Calculated properties

Crystal, Symmetry, Case, Theory, Remark, Result, measured
orthorhombic K₂YTe₂F, Cmmm, -, DFT (PBEsol), -, density ρ 4.013 g/cm^3; mean nearest-neighbour distance 2.808 angstrom; lattice parameter along the a axis 8.630 angstrom; unit-cell edge length b 9.012 angstrom; c-axis lattice parameter 4.696 angstrom; K-site bond length averaged over the 6 nearest neighbours 3.186 angstrom, -
hexagonal BP, P6₃/mmc, -, rSCAN, doubtful: the gap is so narrow that the bands may be crossed or inverted, theoretical minimum direct energy gap 0.202 eV, "BP (F-43m): smallest direct gap 4.25 eV (film, photo- and electroreflectance)"
AuAg9In2, Cmmm, at 6 GPa, DFT (r2SCAN), -, lattice parameter along the a axis 5.736 angstrom; unit-cell edge length b 17.37 angstrom; c-axis lattice parameter 4.128 angstrom; density ρ 11.28 g/cm^3; mean nearest-neighbour distance 2.860 angstrom; shortest In nearest-neighbour distance 2.868 angstrom, -
rhombohedral sodium niobium oxide (NaNbO₃), R3m, +2.4% (0001) biaxial strain, DFT (PBE), -, theoretical E_gap 2.5 eV, unstrained NaNbO3 (Pbcm): band gap 3.4 eV (photoconductivity)
hexagonal molybdenum boride (MoB₂), P6₃/mmc, under an applied pressure of 8 GPa, rSCAN, -, N(E) within ~0.4 eV of EF 0.260 states/eV per atom, -
rhombohedral manganese sulfide (MnS), R3̄m, -, r2SCAN+rVV10, -, total magnetic moment per atom 0.0 Bohr magnetons per atom, -
cubic Ni, Fm3̄m, -, PW91, -, atomic volume 11 Å³/atom, "volume 10.94 Å³/atom (293 K, diffraction)"
CuIr3Ni2, P3m1, -, PET-OMat-S (machine-learned potential), -, lowest Γ-point phonon frequency excluding acoustic modes (imaginary reported as negative) 45.80 1/cm, -
trigonal YFeTeO₆, P3̄1c, -, PBE+U, -, lattice parameter along the a axis 5.209 angstrom; c-axis lattice parameter 9.794 angstrom, -
trigonal lanthanum scandium oxide (LaScO₃), P3m1, -, DFT (PBE), -, electron effective mass m* 0.98 m0, -
gallium selenide (GaSe), -, "two-dimensional structure, uniaxial ε = +0.8% along the shortest lattice translation", DFT (PBEsol), without LO-TO splitting, highest Γ-point phonon frequency 311 1/cm, -
orthorhombic titanium vanadium silicide (TiVSi₂), Pmm2, +1.2% (010) biaxial strain, DFT (PBEsol), -, N(E) within ~0.4 eV of EF 0.708 states/eV per atom, -
ZrTiS4, Cmmm, -, MACE-MPA-0 (machine-learned potential), -, atomic volume 21 Å³/atom, -
cubic Pb-Li-Sn compound PbLi₂Sn, Fm3̄m, "+3% shear, axes [110] and [001]", MACE-MPA-0 (machine-learned potential), -, lowest Γ-point phonon frequency excluding acoustic modes (imaginary reported as negative) 47.84 1/cm, -
C5Si7, P3m1, -, DFT (PBE), -, N(E) within ~0.4 eV of EF 0.253 states/eV per atom, -
monoclinic tantalum iridium nickel silicide (TaIr₂NiSi₄), Pm, -, DFT (PBE), -, Ta-site bond length averaged over the 15 nearest neighbours 2.921 angstrom, -
hexagonal vanadium tungsten carbide (VWC₂), P6̄m2, "+4.5% shear, axes [11̄00] and [0001]", PET-OMAD-S (machine-learned potential), -, strain energy Es 8.891 meV atom⁻¹; τ 5.719 GPa, -
orthorhombic ordered Hf₀.₇₅Ti₀.₂₅O₂, Cmmm, -, hybrid DFT (HSE06), -, theoretical E_gap 4.3 eV, -
Cd2ZnSeTe2, Imm2, "+3% biaxial strain in the (100) plane, other dimensions held", GLLB-SC, -, electron effective mass m* 0.07 m0, -
rhombohedral TlInGeCl₃I₃, R3m, -, rev-vdW-DF2, -, atomic volume 32 Å³/atom, -
polar orthorhombic ZrO₂, -, "-1.5% (001) biaxial strain, out-of-plane dimension fixed", DFT (PBEsol), -, strain energy Es 9.295 meV atom⁻¹; avg. in-plane stress (+ = tension) -8.596 GPa, -
cubic ordered Mg₀.₅Cd₀.₅Ag, Fm3̄m, -, DFT (PBE), -, N(E) within ~0.2 eV of EF 0.273 states/eV per atom; average Fermi velocity 13.58 10⁵ m/s; Drude plasma energy ħω_p averaged over directions 8.493 eV; orientation-averaged ρλ product 9.448 10⁻¹⁶ Ω m², -
tetragonal strontium tin titanium oxide (Sr₂SnTiO₆), P4/mmm, -, revPBE, -, theoretical E_gap 1.9 eV, -
2H-SiC, -, -, DFT (PBEsol), -, theoretical minimum direct energy gap 3.848 eV, "SiC (cubic, F-43m): smallest direct gap 6.0 eV (300 K)"